4H-ZnSe in P63mc, +1.2% biaxial strain in the (0001) plane / DFT-PBEsol / strain energy per atom 2.359 meV/atom / mean in-plane stress (negative in compression) 1.534 GPa
3R-MoSSe in R3m, +3% uniaxial strain along [11-20] / SevenNet-l3i5+D3(BJ) (machine-learned potential) / average volume per atom 18 Å³/atom
cubic Co (cobalt) in Fd-3m, no. 227 / PET-OMat-S (machine-learned potential) / average volume per atom 11 Å³/atom [measured: Co (Fm-3m): volume = 11.13 Å³/atom (diffraction)]
orthorhombic Sn$_2$CuAg$_2$Ni$_3$ in Pmm2, no. 25, +2% equibiaxial strain in (001) / DFT-PBEsol / electronic DOS in a window of about ±0.2 eV centered on the Fermi energy 0.493 states/eV per atom / strain energy per atom 1.732 meV/atom / mean in-plane stress (negative in compression) 0.687 GPa
ordered CdCl$_{0.5}$Br$_{1.5}$, two-dimensional crystal / DFT-PBE / avg. NN distance r$_{NN}$ 2.757 Å / thickness excluding van der Waals radii 3.322 Å / cell parameter a 4.020 Å / lattice constant b 13.88 Å / ⟨d⟩ from the Cd site to its 6 NNs 2.781 Å
orthorhombic ordered Sn$_{0.5}$Si$_{0.5}$O$_2$ in Cmmm, no. 65 / GW (G0W0 from PBE) / computed band gap 4.1 eV
SrPbPI in Pmm2 / DFT-PBE / crystal density 4.127 g/cm^3 / avg. NN distance r$_{NN}$ 2.908 Å / cell parameter a 4.321 Å / lattice constant b 4.978 Å / c-axis length 8.470 Å / ⟨d⟩ from the Sr site to its 4 NNs 3.081 Å
trigonal MoNbCN in P3m1, no. 156 / DFT-PBEsol / average volume per atom 11 Å³/atom
orthorhombic GaSc$_5$Y$_2$N$_8$ in C222, no. 21 / optB86b-vdW / electron band mass 0.23 m_e
rhombohedral ScAlO$_3$ (scandium aluminate) in R3c, no. 161 / DFT-PBEsol (remark: without LO-TO splitting) / ω$_{max}$(Γ) 700 cm⁻¹
trigonal NiPtFeMn in P3m1, no. 156 / DFT-PBEsol (remark: doubtful) / Drude plasma energy ħω_p along the c axis 3.557 eV / direction-averaged ρλ 7.346 10⁻¹⁶ Ω m² / ρλ figure of merit for basal-plane transport 5.984 10⁻¹⁶ Ω m² / (ρλ)_c 13.49 10⁻¹⁶ Ω m²
CoRh2O4 in Fd-3m, +2% biaxial strain in the (001) plane / DFT-PBEsol / magnetization M 0.0 Bohr magnetons per atom
monoclinic ordered ZnS$_{0.5}$Se$_{0.5}$ in Cm, no. 8, +0.5% equibiaxial strain in (100) / DFT-PBEsol / average volume per atom 21 Å³/atom
orthorhombic ZnMg$_2$O$_3$ in Immm, no. 71, -1% equibiaxial strain in (010) / rigid-ion Morse (force field) / strain energy per atom 2.037 meV/atom / mean in-plane stress (negative in compression) -3.583 GPa
rhombohedral SnMg$_2$GeO$_6$ in R3, no. 146, uniaxial strain ∥ [11-20]: +1% / DFT-PBE / electron band mass 0.30 m_e
Ca2MnCuO6 in P4/mmm / DFT-PBEsol / electronic DOS in a window of about ±0.2 eV centered on the Fermi energy 0.634 states/eV per atom / spin polarisation in the vicinity of the Fermi level 55.16 % / maximum local spin moment 1.991 μ_B